Computed values

Task: estimate the r²SCAN result for Cu8Ag (space group I4/mmm).
Answer: average volume per atom 12 Å3/atom

Q: What does r²SCAN give for monoclinic LiAs (space group P2_1/c, no. 14)?
A: The average volume per atom is 18 Å3/atom.
Experimentally, it has a volume of 18.01 Å³/atom (diffraction).

Q: What does r²SCAN give for monoclinic TiFeLaCaO6 (space group Pc, no. 7)?
A: The average volume per atom is 12 Å3/atom.

Task: estimate the r²SCAN result for monoclinic ZnRhLa2 (space group P2_1/m, no. 11).
Answer: average volume per atom 26 Å3/atom